First-principles data

Br2MoP2W (space group P-6m2); PBE (remark: doubtful: it includes the strain energy of another functional's geometry); formation energy: 0.1 eV per atom
PbGe5C2 (space group P3m1), at 1 GPa; rev-vdW-DF2; change in volume: -1.377 %
HfO3Pd (space group R-3), uniaxial [0001] strain of +3%; PW91; density of states within about 0.2 eV of the Fermi level: 1.061 states/eV per atom
Cd2Dy4LiRe (space group R-3m); SevenNet-l3i5 (machine-learned potential); volume: 25 Å³ per atom
calcite-type CMnO3, (0001) biaxial strain, ε = -2%; PET-OMat-S (machine-learned potential); energy relative to the unstrained cell: 5.912 meV/atom; mean in-plane stress, positive in tension: -4.196 GPa
MoW2 (space group P-3m1), (0001) biaxial strain, ε = +1.5%; PET-MAD-S 1.6 (machine-learned potential) (remark: without LO-TO splitting); highest zone-center phonon frequency: 192 cm⁻¹
BaAlSiH (space group P3m1), -2.4% biaxial strain in the (0001) plane; PBE (remark: doubtful: it includes the strain energy of another functional's geometry); energy relative to the unstrained cell: 17.31 meV/atom
Ge2SiSn (space group Cm), (001) biaxial strain, ε = +2%; PBE; volume: 26 Å³ per atom
CaMg (space group R-3m), C2/m order; PBEsol (remark: doubtful: it includes the strain energy of another functional's geometry); energy relative to the R-3m order: -0.018 meV/atom
C4Si3Sn (space group P-43m), (111) biaxial strain, ε = +0.5%; MACE-MPA-0 (machine-learned potential); volume: 12 Å³ per atom
K2NbO6Ta (space group Pmm2); PBE (remark: doubtful: the cell's symmetry or starting geometry may have kept it from a lower structure); mean distance to the nearest neighbour: 2.119 Å; shortest distance from Nb to its first shell of neighbours: 1.856 Å; longest distance from Nb to its first shell of neighbours: 2.250 Å
LiPRu (space group P-62m); PBEsol; density of states within about 0.2 eV of the Fermi level: 0.289 states/eV per atom; shear modulus (Hill average): 77.08 GPa; Young's modulus (Hill average): 198.5 GPa; elastic constant C11: 327.0 GPa; elastic constant C12: 124.7 GPa; elastic constant C13: 122.2 GPa
AlBN2 (space group P-4m2), +2% (110) biaxial strain, out-of-plane dimension fixed; MACE-MPA-0 (machine-learned potential); energy relative to the unstrained cell: 10.07 meV/atom; mean in-plane stress, positive in tension: 9.590 GPa
Al2Ru (space group Fddd), uniaxial [100] strain of +1%; r2SCAN; lattice constant a: 4.751 Å; lattice constant b: 7.965 Å; lattice constant c: 8.761 Å; density: 6.212 g/cm³; mean distance to the nearest neighbour: 2.569 Å; shortest distance from Ru to its first shell of neighbours: 2.569 Å [expt.: Al2Ru (Fddd): a = 4.716, b = 8.011, c = 8.788 Å (powder, X-ray Rietveld refinement, on the paper's own axes); unstrained Al2Ru (Fddd): density = 6.206 g/cm³ (X-ray)]
cubic BaO3Ti; PBEsol+U; mean electron effective mass: 0.62 electron masses [expt.: BaO3Ti (phase not stated): electron mass = 10 m_e (smallest effective mass, slightly oxygen-deficient)]
wurtzite InSb (space group P6_3mc); r2SCAN; volume: 35 Å³ per atom [expt.: InSb (F-43m): volume = 33.85 Å³/atom (diffraction)]